formula, symmetry, system, measured, theory, result
hexagonal TlFe3Te3, "P6_3/m, No. 176", -1% uniaxial strain along [0001], "unstrained TlFe3Te3 (P63/m): a = 9.35, c = 4.223 Å (diffraction)", PBEsol, lattice constant a 9.215 Å; lattice constant c 4.105 Å; density 8.303 g/cm³; mean distance to the nearest neighbour 2.668 Å; shortest distance from Tl to its first shell of neighbours 3.389 Å; longest distance from Tl to its first shell of neighbours 3.462 Å
Al3AgSn, Cm, at 5 GPa, -, PBEsol, lattice constant a 5.113 Å; lattice constant b 2.994 Å; lattice constant c 11.51 Å; density 5.838 g/cm³; mean distance to the nearest neighbour 2.768 Å; shortest distance from Al to its first shell of neighbours 2.692 Å
K5NaS3, P-62m, -, -, r²SCAN, lattice constant a 8.585 Å; lattice constant c 4.595 Å; density 1.781 g/cm³; mean distance to the nearest neighbour 2.959 Å
orthorhombic Zr5CaBa4O15, "Cmmm, No. 65", -1% uniaxial strain along [001], -, PBE, lattice constant a 5.972 Å; lattice constant b 29.79 Å; lattice constant c 4.167 Å; density 5.759 g/cm³; mean distance to the nearest neighbour 2.263 Å; shortest distance from Ba to its first shell of neighbours 2.944 Å